First-principles data

At the revPBE level, tetragonal Mn2B [I4/mcm] shows an E_form of -0.4 eV per atom. Experiment gives Mn2B (I4/mcm) a formation enthalpy of -91.6 kJ/mol (tetragonal, 298 K).
According to revPBE+D3, hexagonal La2O2S has a unit cell dimension a of 4.030 Å and a lattice constant c of 6.901 Å. Measurements on it find a = 4.04, c = 6.89 Å (Ce2O2S type).
At the SCAN level, KSbSe2 [P-1] shows an E_form of -0.8 eV per atom.
According to r2SCAN0, SmScO3 [Pnma] has a mean atomic volume of 13 Å3/atom. Experimentally, SmScO3 (Pnma) has a volume of 12.70 Å³/atom (diffraction).
At the PBE level, alpha-O6SrTa2 shows an E_form of -3.0 eV per atom.
At the rev-vdW-DF2 level, rutile O2Ru (remark: the same as without the splitting, since it is a metal in rev-vdW-DF2) shows a highest vibrational frequency at Γ including longitudinal-transverse optical splitting of 701 1/cm.
At the PBEsol level, CdCsGdSe3 [Cmcm] shows an E_form of -1.4 eV per atom.
At the vdW-DF-cx level, pyrite-type PtSb2 [Pa-3] shows an elastic stiffness constant C33 of 231 GPa, an elastic stiffness constant C44 of 48.1 GPa and an elastic stiffness constant C66 of 48.1 GPa. Experimentally, it has a C44 of 59 GPa (pyrite, single crystal, 298 K, ultrasonic pulse-echo).
At the LAK level, ω-B2W shows an aggregate shear modulus of 231 GPa, a polycrystalline Young's modulus E of 561 GPa, a ν_iso of 0.215, an elastic stiffness constant C11 of 617 GPa, an elastic stiffness constant C12 of 141 GPa and an elastic stiffness constant C13 of 191 GPa.
At the B3LYP level, BaYb2CuO5 [Pnma] shows a net magnetic moment μ of 0.1 Bohr magnetons per atom.
At the vdW-DF2 level, Ag2NbP2S8 [Pnma] shows a unit cell dimension a of 12.623 Å, a unit-cell parameter b of 27.683 Å and a lattice constant c of 7.070 Å. In experiments on it, a = 12.219, b = 26.372, c = 6.752 Å (diffraction, on the paper's own axes).
At the r2SCANh level, sulvanite Cu3VS4 [P-43m] shows a highest vibrational frequency at Γ including longitudinal-transverse optical splitting of 471 1/cm.
According to HSE06+D3, orthorhombic AlO3Y has a computed band gap E_g of 7.5 eV.
At the RPBE level, InPd [Pm-3m] shows a longitudinal velocity of sound of 3.62 km/s, a transverse speed of sound of 1.59 km/s and a characteristic Debye temperature Θ of 199 K.
According to r2SCAN with its own U and V, monoclinic Cl3Cr (using the Hubbard-U-corrected r2SCAN-rVV10 structure) has a μ_spin(Cr) of 2.86 μ_B. Experiment gives Cl3Cr (vacancy-ordered CdCl2 type) an ordered moment of 3 μB (for Cr).
At the HSE06 level, Co2Na7O6 [C2/c] shows an E_form of -1.4 eV per atom.
According to r2SCANh, cubic B6Si has a unit cell dimension a of 4.122 Å. Measurements on it find a = 4.13 Å (diffraction).
According to r2SCAN+D3, K2O2 [Cmce] has an E_form of -1.2 eV per atom. Experiment gives K2O2 (Cmce) a formation enthalpy of -1.28 eV/atom (298.15 K).
According to r2SCAN, A15-type GeV3 has an E_form of -0.4 eV per atom. In the lab, GeV3 (Pm-3n) shows a formation enthalpy of -141.2 kJ/mol (cubic, 298 K).
According to r2SCAN with independent particles and G0W0's gap, at 589 nm, rutile F2Zn [P4_2/mnm] (single point on the r2SCAN geometry) has a n of 1.47 and a birefringence Δn of 0.0219. In experiments on it, the refractive index is 1.497 (rutile, single crystal).
According to OFR2, tetragonal C2Ce has an E_form of -0.3 eV per atom. In experiments on C2Ce (I4/mmm), the formation enthalpy is -97.1 kJ/mol (tetragonal, 298 K).
At the r2SCAN+D3 level, wurtzite CdS shows a unit cell dimension a of 4.144 Å and a lattice constant c of 6.728 Å. Experiment gives it a = 4.135, c = 6.749 Å (wurtzite, from (10-10) surface unit mesh, LEED intensity analysis).
According to revTPSS, I6TeTl2 [P2_1/c] has a unit cell dimension a of 7.732 Å, a unit-cell parameter b of 8.669 Å, a lattice constant c of 13.551 Å and a beta of 124.24 °. Measurements on I6TeTl2 (P21/c) find a = 7.765, b = 8.174, c = 13.756 Å (X-ray powder diffraction, on the paper's own axes).
At the r2SCAN level, sursassite Al3H3Mn2O14Si3 shows a computed band gap E_g of 3.7 eV.